Computed values

SOGGA predicts that monoclinic Ge<sub>4</sub>Sn<sub>2</sub>S<sub>4</sub>TeSe (Cm, #8) has a formation energy from the elements of -0.28 eV/atom.

LDA gives tetragonal RbHI<sub>2</sub> (I4/mcm, #140) a formation energy from the elements of -1.09 eV/atom.

r²SCAN+rVV10 predicts that SrO4Br2 (Ccce) (remark: doubtful: it includes the strain energy of another functional's geometry) has a formation energy from the elements of -1.01 eV/atom.

r2SCAN gives tetragonal WPt<sub>2</sub>Ni (I4/mmm, #139) a formation energy from the elements of -0.24 eV/atom.

RPA@r²SCAN gives Li2CdZnAs2 (R3m) a formation energy from the elements of -0.58 eV/atom.

PBEsol gives tetragonal Ca<sub>2</sub>AuIn (P4/mmm, #123) a formation energy from the elements of -0.62 eV/atom.

r2SCAN gives orthorhombic CoFeB<sub>2</sub> (Amm2, #38) a formation energy from the elements of -0.24 eV/atom.

LDA gives A-type Y<sub>2</sub>O<sub>3</sub> (P-3m1, #164) a formation energy from the elements of -3.91 eV/atom. Experiment gives Y2O3 (Ia-3) a formation enthalpy of -1906 kJ/mol (298 K).

optB88-vdW gives trigonal Y<sub>3</sub>SeS<sub>2</sub> (P-3m1, #164) a formation energy from the elements of -2.13 eV/atom.

SevenNet-0 (machine-learned potential) predicts that tetragonal Cu<sub>2</sub>ZnSnS<sub>4</sub> (I-42m, #121) has a formation energy from the elements of -0.47 eV/atom. In experiments on Cu2ZnSnS4 (I-4), the formation enthalpy is -467.6 kJ/mol.

TM gives rhombohedral Zr<sub>2</sub>InC (R-3m, #166) a formation energy from the elements of -0.80 eV/atom.

PBEsol predicts that rhombohedral InAl<sub>3</sub>PSb<sub>3</sub> (R3m, #160) has a formation energy from the elements of -0.16 eV/atom.

MACE-MPA-0 (machine-learned potential) gives Na2Cu2TiTe4 (C2/m) a formation energy from the elements of -0.59 eV/atom.

PBEsol gives cubic ScYAuAg (F-43m, #216) a formation energy from the elements of -0.57 eV/atom.

TPSS predicts that Ti2CAs (R-3m) has a formation energy from the elements of -0.91 eV/atom.

PBEsol predicts that orthorhombic Zr<sub>7</sub>NbPd<sub>2</sub> (Amm2, #38) has a formation energy from the elements of -0.25 eV/atom.

BEEF-vdW predicts that TiAs2O6F2 (P-3) has a formation energy from the elements of -1.90 eV/atom.

rSCAN predicts that monoclinic AlBrI<sub>2</sub> (Cm, #8) (remark: doubtful: it includes the strain energy of another functional's geometry) has a formation energy from the elements of -1.08 eV/atom.

r2SCAN predicts that tetragonal MnIr<sub>2</sub>Al<sub>3</sub> (P4/mmm, #123) (remark: doubtful) has a formation energy from the elements of -0.79 eV/atom.

LDA predicts that trigonal SnSi<sub>6</sub>C (P3m1, #156) has a formation energy from the elements of 0.41 eV/atom.

MS2 predicts that cubic K<sub>2</sub>HgTe (Fm-3m, #225) (remark: doubtful: it includes the strain energy of another functional's geometry) has a formation energy from the elements of -0.74 eV/atom.

optB86b-vdW gives MgZnPt2O6 (R3) a formation energy from the elements of -1.30 eV/atom.

r²SCAN+D4 predicts that CsK3Au2Sb2 (Pm) has a formation energy from the elements of -0.57 eV/atom.

PBEsol gives rhombohedral KClF<sub>6</sub> (R-3, #148) a formation energy from the elements of -1.28 eV/atom.

PBEsol gives ScInCdSe3 (Cmcm) a formation energy from the elements of -0.89 eV/atom.

r²SCAN+D3(BJ)-ATM+SOC predicts that trigonal SrCaAu<sub>2</sub>Al<sub>2</sub> (P-3m1, #164) has a formation energy from the elements of -0.67 eV/atom.

PET-OMat-S (machine-learned potential) gives rhombohedral KNaLiAs (R3m, #160) a formation energy from the elements of -0.45 eV/atom.

r²SCAN+D3(BJ) gives trigonal CsK<sub>2</sub>YNb<sub>2</sub>O<sub>8</sub> (P-3m1, #164) a formation energy from the elements of -2.87 eV/atom.

r2SCAN gives hexagonal BaGe<sub>2</sub>Sn<sub>3</sub> (P6/mmm, #191) a formation energy from the elements of -0.09 eV/atom.

PBEsol gives monoclinic Na<sub>2</sub>TiCrS<sub>4</sub> (P2/m, #10) (remark: doubtful) a formation energy from the elements of -1.18 eV/atom.

r2SCAN predicts that rhombohedral Mg<sub>2</sub>HgZn<sub>2</sub>S<sub>5</sub> (R3m, #160) has a formation energy from the elements of -1.09 eV/atom.

PBEsol gives monoclinic NaH<sub>2</sub>N (C2, #5) a formation energy from the elements of -0.40 eV/atom. In the lab, NaH2N (Fddd) shows a formation enthalpy of -124 kJ/mol, or -0.321 eV per atom (at 298 K, from a table of selected values).